{"compound": "CaSn₂Cu₃O₆", "space_group": "P4mm", "method": "r²SCAN+D3(BJ)", "atomic volume [A^3/atom]": 14.6}
{"compound": "MgBi₂O₆", "space_group": "P4₂/mnm", "method": "TM", "atomic volume [A^3/atom]": 12.9}
{"compound": "Ni₂AgSn", "space_group": "Ama2", "system": "8 GPa", "method": "SevenNet-l3i5 (machine-learned potential)", "atomic volume [A^3/atom]": 14.2}
{"compound": "Pd₆SbTe₂", "space_group": "I4mm", "system": "under biaxial strain of -0.5% in the (001) plane", "method": "DFT-r2SCAN", "atomic volume [A^3/atom]": 19.1}
{"compound": "ZnY₂Pd₃", "space_group": "P4/mmm", "system": "under biaxial strain of -1% in the (001) plane", "method": "PET-OMat-S (machine-learned potential)", "atomic volume [A^3/atom]": 19.2}
{"compound": "C₂₂F₁₄", "space_group": "C2/m", "experimental value": "volume 12.50 Å³/atom (diffraction)", "method": "PET-MAD-S 1.6+D3(BJ) (machine-learned potential)", "atomic volume [A^3/atom]": 12.3}
{"compound": "Zr₃MoCN₃", "space_group": "P4/mmm", "method": "DFT-HSE06", "atomic volume [A^3/atom]": 11.5}
{"compound": "Mo₂S₃", "space_group": "P2₁/m", "system": "uniaxially strained by +1.5% along [010]", "experimental value": "unstrained Mo2S3 (P21/m): volume 16.48 Å³/atom (diffraction)", "method": "DFT-PBEsol", "atomic volume [A^3/atom]": 16.1}
{"compound": "Pd₃Bi₂Se₂", "space_group": "C2/m", "method": "DFT-r2SCAN", "atomic volume [A^3/atom]": 22.4}
{"compound": "UNi₄Al", "space_group": "F-43m", "method": "MACE-MPA-0 (machine-learned potential)", "atomic volume [A^3/atom]": 13.7}
{"compound": "Ag3Cu2NiSn2", "space_group": "R3m", "system": "at 16 GPa", "method": "PET-OMat-S (machine-learned potential)", "atomic volume [A^3/atom]": 14.8}
{"compound": "Mg4SSe3", "space_group": "Amm2", "system": "+3.6% biaxial strain in the (001) plane", "method": "DFT-r2SCAN", "atomic volume [A^3/atom]": 25.6}
{"compound": "In₃BP₄", "space_group": "Imm2", "method": "PET-MAD-S 1.6 (machine-learned potential)", "atomic volume [A^3/atom]": 22.8}
{"compound": "C12H4I4O2S4", "space_group": "P-1", "system": "at 3 GPa", "experimental value": "C12H4I4O2S4 (P-1) at ambient pressure: volume 17.76 Å³/atom (300 K, diffraction)", "method": "optPBE-vdW", "atomic volume [A^3/atom]": 15.2}
{"compound": "Sc₆NiZn₅", "space_group": "Immm", "method": "DFT-r2SCAN", "atomic volume [A^3/atom]": 18.0}
{"compound": "Co", "space_group": "Fm-3m", "experimental value": "volume 11.13 Å³/atom (diffraction)", "method": "DFT-PBEsol", "atomic volume [A^3/atom]": 10.4}
{"compound": "PdPt2PTe", "space_group": "P21/m", "method": "rMS-RPBEl", "atomic volume [A^3/atom]": 18.0}
{"compound": "RhNiPt₂Al₄", "space_group": "Imm2", "method": "DFT-PBEsol", "atomic volume [A^3/atom]": 13.4}
{"compound": "TaV₃Ir₂Co₄", "space_group": "Pmn2₁", "method": "SevenNet-0 (machine-learned potential)", "atomic volume [A^3/atom]": 12.9}
{"compound": "C₁₀H₈Br₂Fe", "space_group": "P2₁", "system": "2 GPa", "experimental value": "C10H8Br2Fe (P21) at ambient pressure: volume 11.53 Å³/atom (100 K, diffraction)", "method": "SCAN+rVV10", "atomic volume [A^3/atom]": 10.0}
{"compound": "BiOF", "space_group": "R-3m", "experimental value": "BiOF (P4/nmm): volume 14.66 Å³/atom (diffraction)", "method": "DFT-r2SCAN", "atomic volume [A^3/atom]": 15.5}
{"compound": "GdNbSe4", "space_group": "C2/c", "method": "DFT-PBEsol", "atomic volume [A^3/atom]": 24.1}
{"compound": "W₄S₆TeSe", "space_group": "Pm", "method": "rev-vdW-DF2", "atomic volume [A^3/atom]": 19.2}
{"compound": "Al₃B₄N₄P₃", "space_group": "R3m", "method": "r²SCAN+rVV10", "atomic volume [A^3/atom]": 10.8}
{"compound": "ZnHgSb", "space_group": "P6₃mc", "method": "DFT-PBEsol", "atomic volume [A^3/atom]": 23.7}
{"compound": "Ru4Rh3", "space_group": "I4/mmm", "method": "DFT-r2SCAN", "atomic volume [A^3/atom]": 13.7}
{"compound": "CeCoSi", "space_group": "P4/nmm", "system": "uniaxially strained by +0.75% along [001]", "method": "DFT-PBEsol", "atomic volume [A^3/atom]": 17.4}
{"compound": "In₅N₄P", "space_group": "R3m", "method": "PET-MAD-S 1.6 (machine-learned potential)", "atomic volume [A^3/atom]": 17.3}
{"compound": "LiIn₃Sb₂Te₂", "space_group": "P-4m2", "method": "DFT-PBEsol", "atomic volume [A^3/atom]": 33.5}
{"compound": "HfPdRuGa", "space_group": "F-43m", "method": "DFT-r2SCAN", "atomic volume [A^3/atom]": 15.6}
{"compound": "Ni2Ag2Cu3Al3", "space_group": "Cm", "method": "PET-OMat-S (machine-learned potential)", "atomic volume [A^3/atom]": 14.2}
{"compound": "LaZnAl", "space_group": "P63mc", "method": "DFT-r2SCAN", "atomic volume [A^3/atom]": 23.9}